Calculated properties

According to DFT-r2SCAN, MgO₄Zn₃ [P3m1] has a computed minimum direct band gap of 1.598 eV. Experiment gives MgO4Zn3 (alloy, P63mc) a band gap of 3.83 eV (film, optical absorption).
According to EAM (force field), hcp copper has a mean atomic volume of 12 Å³ per atom. In experiments on Cu (Fm-3m), the volume is 11.50 Å³/atom (diffraction).
According to PET-OMat-S (machine-learned potential), CdO₂SeZr [P4/mmm] has an isotropic shear modulus μ (Hill approximation) of 43.85 GPa, a Hill-averaged Young's modulus of 113.2 GPa, an elastic constant C11 of 317.2 GPa, an elastic constant C12 of 74.01 GPa, an elastic constant C13 of 19.92 GPa and an elastic constant C33 of 97.47 GPa.
According to DFT-PBEsol, AlN₈ScY₆ [P2/m] (+1.5% uniaxial strain along [100], other dimensions held) (remark: doubtful: the gap is so narrow that the bands may be crossed or inverted) has a computed minimum direct band gap of 0.126 eV.
According to DFT-PBEsol, AlInN₈Y₆ [P4̄2m] has a mean atomic volume of 16 Å³ per atom.
At the DFT-PBEsol level, stannite copper zinc tin selenide (remark: without LO-TO splitting) shows a highest optical phonon frequency at Γ of 223 cm⁻¹. In the lab, Cu2ZnSnSe4 (I-4) shows a highest zone-centre phonon of 236 cm⁻¹ (powder, Raman).
At the DFT-PBEsol level, huanzalaite (magnesium wolframate) shows a unit-cell edge length a of 4.689 angstrom, a cell length b of 5.682 angstrom, a c-axis length of 4.933 angstrom, a density of 6.877 g/cm3, an average nearest-neighbor distance ⟨dNN⟩ of 1.882 angstrom and a cell angle beta (conventional cell) of 90.58 deg. Experimentally, it has a = 4.689, b = 5.675, c = 4.928 Å (wolframite, powder x-ray diffraction, on the paper's own axes) and a density of 6841 kg/m³.
According to PBE+U, FeLiO₄Rh [Imma] has a unit-cell edge length a of 5.961 angstrom, a cell length b of 6.119 angstrom and a c-axis length of 8.441 angstrom.